Compound & Space group & System & Method & Remark & Result & experiment \\
\hline
LiY2RuO6 & P21/c & - & DFT-r2SCAN & - & largest spin moment on one atom 2.036 μB & - \\
Eu$_2$H$_3$Cl & P$\bar{3}$m1, no. 164 & - & GAM & - & largest spin moment on one atom 6.762 μB & - \\
VPtS$_4$ & Cm, no. 8 & spin-parallel state & r2SCAN+D3(BJ) & - & largest spin moment on one atom 1.228 μB & - \\
W$_2$Fe$_3$Si & P6$_3$/mmc, no. 194 & uud spin arrangement & PBEsol+SOC & - & largest spin moment on one atom 0.866 μB; largest orbital moment on one atom, in size 0.067 μB; energy relative to the parallel start 76.25 meV per Fe atom & - \\
Pu$_2$O$_2$S & P$\bar{3}$m1, no. 164 & +0.8% axial strain in the [0001] direction & optB88-vdW+U & - & largest spin moment on one atom 5.065 μB & - \\
PbVO$_3$ & P2$_1$/m, no. 11 & ferromagnetically ordered & PBEsol+SOC & - & largest spin moment on one atom 0.976 μB; largest orbital moment on one atom, in size 0.020 μB & - \\
Ag$_2$CoI$_4$ & P$\bar{4}$2m, no. 111 & spin-parallel state & DFT (LDA) & - & largest spin moment on one atom 2.230 μB & - \\
Ba$_2$ScFeO$_6$ & Fm$\bar{3}$m, no. 225 & - & DFT-HSE06 & - & largest spin moment on one atom 2.839 μB & - \\
LiMnIrO$_6$ & P312, no. 149 & - & DFT-HSE06 & doubtful & largest spin moment on one atom 2.849 μB & - \\
RbCoF$_3$ & P4/mmm, no. 123 & lattice fixed to that of KCoF$_3$ & DFT-HSE06 & - & largest spin moment on one atom 2.775 μB & unstrained RbCoF3 (phase not stated): ordered moment 3 μB (for Co, 4.2 K) \\
Li$_5$Co$_2$S$_4$Br & Imm2, no. 44 & - & DFT-PBEsol & - & largest spin moment on one atom 1.405 μB & - \\
MoSbF$_6$ & R$\bar{3}$, no. 148 & - & DFT-PBEsol & - & largest spin moment on one atom 2.454 μB & - \\
TiRhCoPb & R3m & - & MS1 & - & largest spin moment on one atom 1.649 μB & - \\
monoclinic lead manganese tungstate & C2/m, monoclinic & spins 120° spiral & DFT (LDA) & - & largest spin moment on one atom 4.054 μB; energy relative to the parallel start -21.36 meV per Mn atom & - \\
double perovskite LiLa$_2$OsO$_6$ & - & - & DFT-r2SCAN & - & largest spin moment on one atom 2.055 μB & ordered moment 1.81 μB (powder, for Os, 3.5 K, neutron diffraction) \\
tetragonal MnRb$_{2}$H$_{4}$ & I4/mmm, tetragonal & lattice fixed to that of Rb$_{2}$MgH$_{4}$ & DFT-r2SCAN & - & largest spin moment on one atom 4.444 μB & - \\